Computed values

* CuAl8 (space group I4/mmm): DFT-HSE06 elastic stiffness c33 151.6 GPa, elastic stiffness c44 46.73 GPa, νH 0.279, longitudinal acoustic velocity (polycrystalline average) 6.757 km/s, S-wave velocity of the polycrystalline material 3.742 km/s, elastic-constant Debye temperature TD 495.3 K
* AuRhSe2 (space group P63/mmc): DFT-r2SCAN elastic stiffness c33 277.5 GPa, elastic stiffness c44 12.63 GPa, νH 0.369, longitudinal acoustic velocity (polycrystalline average) 3.894 km/s, S-wave velocity of the polycrystalline material 1.775 km/s, elastic-constant Debye temperature TD 212.6 K
* K2Na2PoSe (space group P4/nmm): DFT-PBEsol elastic stiffness c33 30.58 GPa, elastic stiffness c44 9.15 GPa, νH 0.276, longitudinal acoustic velocity (polycrystalline average) 2.988 km/s, S-wave velocity of the polycrystalline material 1.662 km/s, elastic-constant Debye temperature TD 172.8 K
* ordered Hf0.5Ti0.5NiGe2 (space group P4mm): HISS elastic stiffness c33 217.3 GPa, elastic stiffness c44 91.76 GPa, νH 0.273, longitudinal acoustic velocity (polycrystalline average) 5.213 km/s, S-wave velocity of the polycrystalline material 2.913 km/s, elastic-constant Debye temperature TD 392.2 K
* Co3Pd2Si5 (space group P4/mmm), on the lattice of Co3Ni2Si5: DFT-PBEsol elastic stiffness c33 405.3 GPa, elastic stiffness c44 105.3 GPa, νH 0.402, longitudinal acoustic velocity (polycrystalline average) 7.122 km/s, S-wave velocity of the polycrystalline material 2.881 km/s, elastic-constant Debye temperature TD 442.0 K
* ordered In0.8Al0.2P0.2Sb0.8 (space group R3m): DFT-r2SCAN elastic stiffness c33 96.78 GPa, elastic stiffness c44 21.85 GPa, νH 0.289, Vickers hardness predicted by an empirical model 3.591 GPa, longitudinal acoustic velocity (polycrystalline average) 3.927 km/s, S-wave velocity of the polycrystalline material 2.139 km/s
* CsRbPdC2 (space group P3m1): DFT-PBEsol elastic stiffness c33 235.9 GPa, elastic stiffness c44 4.36 GPa, νH 0.324
* Y3Zn2Ga (space group P-3m1): DFT-HSE06 elastic stiffness c33 136.6 GPa, elastic stiffness c44 33.17 GPa, νH 0.251, longitudinal acoustic velocity (polycrystalline average) 4.568 km/s, S-wave velocity of the polycrystalline material 2.634 km/s, elastic-constant Debye temperature TD 306.3 K
* carbon disulfide (CS2) (space group P42/mnm): r2SCAN+D3(BJ) elastic stiffness c33 8.51 GPa, elastic stiffness c44 3.49 GPa
* SrMgGa4 (space group P-6m2): DFT-r2SCAN elastic stiffness c33 58.62 GPa, elastic stiffness c44 29.88 GPa, νH 0.265, longitudinal acoustic velocity (polycrystalline average) 4.183 km/s, S-wave velocity of the polycrystalline material 2.365 km/s, elastic-constant Debye temperature TD 283.1 K
* FrKNaSb (space group P-3m1): DFT-HSE06 elastic stiffness c33 5.79 GPa, elastic stiffness c44 6.66 GPa, νH 0.201, longitudinal acoustic velocity (polycrystalline average) 2.091 km/s, S-wave velocity of the polycrystalline material 1.279 km/s, elastic-constant Debye temperature TD 118.8 K
* Ti2MnPt2CuAl2 (space group P-4m2): DFT-PBEsol elastic stiffness c33 230.5 GPa, elastic stiffness c44 107.4 GPa, νH 0.340, longitudinal acoustic velocity (polycrystalline average) 5.372 km/s, S-wave velocity of the polycrystalline material 2.643 km/s, elastic-constant Debye temperature TD 368.7 K
* ScSH (space group P-6m2): DFT-r2SCAN elastic stiffness c33 251.4 GPa, elastic stiffness c44 81.80 GPa, νH 0.190, longitudinal acoustic velocity (polycrystalline average) 8.138 km/s, S-wave velocity of the polycrystalline material 5.035 km/s, elastic-constant Debye temperature TD 712.1 K
* Mg2In2O5 (space group P63/mmc): DFT-r2SCAN elastic stiffness c33 216.4 GPa, elastic stiffness c44 50.31 GPa, νH 0.348, longitudinal acoustic velocity (polycrystalline average) 6.404 km/s, S-wave velocity of the polycrystalline material 3.095 km/s, elastic-constant Debye temperature TD 440.9 K
* SrAgAs (space group P-6m2): DFT-HSE06 elastic stiffness c33 85.04 GPa, elastic stiffness c44 19.12 GPa, νH 0.263, longitudinal acoustic velocity (polycrystalline average) 3.947 km/s, S-wave velocity of the polycrystalline material 2.239 km/s, elastic-constant Debye temperature TD 251.7 K; vs experimental value: SrAgAs (P63/mmc): Debye temperature = 220 K (single crystal, calorimetric, low-temperature Cp/T fit with T^3 and T^5 terms)
* Sc4TaCd5 (space group P4/mmm): DFT-PBEsol elastic stiffness c33 101.3 GPa, elastic stiffness c44 71.26 GPa, νH 0.345
* SrHg2P2 (space group P-3m1): DFT-PBEsol elastic stiffness c33 83.99 GPa, elastic stiffness c44 11.15 GPa, νH 0.325, longitudinal acoustic velocity (polycrystalline average) 3.418 km/s, S-wave velocity of the polycrystalline material 1.741 km/s, elastic-constant Debye temperature TD 202.9 K
* LaPd6Sb (space group P4/mmm): DFT-PBEsol elastic stiffness c33 201.0 GPa, elastic stiffness c44 64.82 GPa, νH 0.349, longitudinal acoustic velocity (polycrystalline average) 4.426 km/s, S-wave velocity of the polycrystalline material 2.131 km/s, elastic-constant Debye temperature TD 278.0 K
* Sc4RuRh (space group I422), at 4 GPa: DFT-r2SCAN elastic stiffness c33 204.8 GPa, elastic stiffness c44 12.67 GPa, νH 0.386, longitudinal acoustic velocity (polycrystalline average) 5.229 km/s, S-wave velocity of the polycrystalline material 2.251 km/s, elastic-constant Debye temperature TD 282.9 K
* Ag2AlGaO4 (space group R-3m): DFT-PBEsol elastic stiffness c33 467.3 GPa, elastic stiffness c44 18.17 GPa, νH 0.346
* ordered Sn0.25Si0.75 (space group P-4m2): DFT-r2SCAN elastic stiffness c33 133.3 GPa, elastic stiffness c44 63.54 GPa, νH 0.224, Vickers hardness predicted by an empirical model 8.009 GPa, longitudinal acoustic velocity (polycrystalline average) 6.434 km/s, S-wave velocity of the polycrystalline material 3.836 km/s
* diphosphorus triselenide (P2Se3) (space group P-3m1), on the lattice of As2Se3: r2SCAN+D3(BJ) elastic stiffness c33 12.38 GPa, elastic stiffness c44 5.98 GPa, νH 0.162
* Mg2SnS4 (space group I-42m): DFT-HSE06 elastic stiffness c33 42.52 GPa, elastic stiffness c44 23.86 GPa, νH 0.299, longitudinal acoustic velocity (polycrystalline average) 4.243 km/s, S-wave velocity of the polycrystalline material 2.271 km/s, elastic-constant Debye temperature TD 256.6 K
* Pd5GaP (space group P4/mmm): DFT-HSE06 elastic stiffness c33 278.9 GPa, elastic stiffness c44 63.91 GPa, νH 0.327, longitudinal acoustic velocity (polycrystalline average) 5.160 km/s, S-wave velocity of the polycrystalline material 2.615 km/s, elastic-constant Debye temperature TD 356.3 K